formula  symmetry  system  functional  result  experiment
Fe2 Ge2 Mn1 Pt1  P3m1, #156  on the lattice of MnFe2NiGe2  PBEsol  average nearest-neighbour interatomic distance 2.415 angstrom; average Pt-site bond length (11 nearest neighbors) 2.590 angstrom  -
TaNb2N3  Cm  -  r2SCAN  formation energy -1.30 eV per atom  -
As6 Nb5  P63/mcm, #193  -  PET-OMat-S (machine-learned potential)  bulk modulus K 89 GPa  -
Al1 As2 Y1  P4/mmm, #123  -  LDA  bulk modulus K 81 GPa  -
LiSrIn3P4  P-43m  -  PBEsol  formation energy -0.39 eV per atom  -
wurtzite InSb  P63mc, #186  started as wurtzite  PBEsol  volume per atom 34.7 Å^3/atom  InSb (F-43m): volume 33.98 Å³/atom (diffraction)
B1 N2 Na3  P21/c, #14  +1.6% biaxial strain in the (100) plane  r2SCAN  m_h* (harmonic average over directions) 3.705 m_e  -
TiMoC2  R-3m  at 9 GPa  LDA  calculated bandgap 0.00 eV  -